Task: estimate the MACE-MPA-0 (machine-learned potential) result for orthorhombic AlInNSb (space group Pmm2, no. 25) (remark: doubtful: it relaxed to a cell whose proportions differ from the given one's by over 8%).
Answer: volume 21 Å³ per atom

Q: What does GFN1-xTB (tight binding) give for rhombohedral VTiCN (space group R3m, no. 160) (uniaxially strained by -1% along [0001])?
A: The volume is 9 Å³ per atom.

Q: What does SevenNet-0 (machine-learned potential) give for monoclinic ordered Si0.5Ge0.5 (space group Cm, no. 8)?
A: The volume is 22 Å³ per atom.

Task: estimate the DFT (PBEsol) result for rhombohedral ordered Ga0.8Al0.2N (space group R3m, no. 160).
Answer: volume 11 Å³ per atom

Task: estimate the DFT (PBEsol) result for trigonal ordered Sn0.125Si0.875 (space group P3m1, no. 156).
Answer: volume 22 Å³ per atom

Task: estimate the DFT (r2SCAN) result for cubic germanium telluride (space group Fm-3m, no. 225).
Answer: volume 27 Å³ per atom
In the lab, GeTe (Fm-3m) shows a volume of 27.16 Å³/atom (diffraction).

Task: estimate the DFT (PBEsol) result for tetragonal GeSb2S4 (space group I-4m2, no. 119).
Answer: volume 22 Å³ per atom

Q: What does PBE+D3(BJ) give for orthorhombic silicon diselenide?
A: The volume is 27 Å³ per atom.
Measurements on SiSe2 (Ibam) find a volume of 28.25 Å³/atom (diffraction).

Task: estimate the DFT (PBE) result for fcc indium.
Answer: volume 27 Å³ per atom
Experimentally, In (I4/mmm) has a volume of 26.14 Å³/atom (diffraction).

Q: What does PET-OMat-S+D3(BJ) (machine-learned potential) give for H3GaO3 (space group P21/c)?
A: The volume is 8 Å³ per atom.

Q: What does DFT (PBEsol) give for CSi3 (space group P3m1) (+1% uniaxial strain along [0001])?
A: The volume is 14 Å³ per atom.

Q: What does DFT-LDA give for BeCd3Hg3S7 (space group R3m)?
A: The volume is 23 Å³ per atom.

Task: estimate the DFT (PBEsol) result for cubic NaPb (space group Pm-3m, no. 221).
Answer: volume 27 Å³ per atom
Measurements on NaPb (I41/acd) find a volume of 31.04 Å³/atom (diffraction).

Task: estimate the DFT (PBE) result for wurtzite GaAs (space group P63mc).
Answer: volume 24 Å³ per atom
In experiments on GaAs (F-43m), the volume is 22.59 Å³/atom (diffraction).

Q: What does DFT (PBE) give for trigonal lithium hexafluoromanganate(IV) (Li2MnF6) (space group P-31c, no. 163) (uniaxially strained by +3% along [0001])?
A: The volume is 11 Å³ per atom.
As measured, unstrained Li2MnF6 (P-3m1) has a volume of 10.44 Å³/atom (diffraction).

Q: What does MACE-MPA-0 (machine-learned potential) give for rhombohedral Sc2Ga2AlN5 (space group R3m, no. 160)?
A: The volume is 10 Å³ per atom.

Task: estimate the DFT (PBE) result for monoclinic Ta4NbTiC4 (space group C2/m, no. 12).
Answer: volume 13 Å³ per atom

Task: estimate the DFT (PBEsol) result for trigonal WAlN2 (space group P3m1, no. 156).
Answer: volume 11 Å³ per atom

Q: What does DFT (r2SCAN) give for trigonal La5LuO9 (space group P3m1, no. 156)?
A: The volume is 16 Å³ per atom.

Q: What does MACE-MPA-0+D3(BJ) (machine-learned potential) give for monoclinic Hf3Zr3Si2O16 (space group C2, no. 5)?
A: The volume is 11 Å³ per atom.

Q: What does MACE-MPA-0 (machine-learned potential) give for wurtzite indium phosphide (at 3 GPa)?
A: The volume is 26 Å³ per atom.
In experiments on InP (F-43m) at ambient pressure, the volume is 25.27 Å³/atom (diffraction).

Q: What does DFT (PBEsol) give for Ta5CN4 (space group R-3m) (at 4.5 GPa)?
A: The volume is 10 Å³ per atom.

Q: What does DFT (PBE) give for 14H-silicon carbide (under biaxial strain of +1% in the (0001) plane)?
A: The volume is 11 Å³ per atom.
Measurements on unstrained SiC (P3m1) find a volume of 10.35 Å³/atom (diffraction).

Q: What does PET-OMat-S (machine-learned potential) give for orthorhombic Cs2AuAlCl6 (space group Pmn21, no. 31) (at 4 GPa)?
A: The volume is 26 Å³ per atom.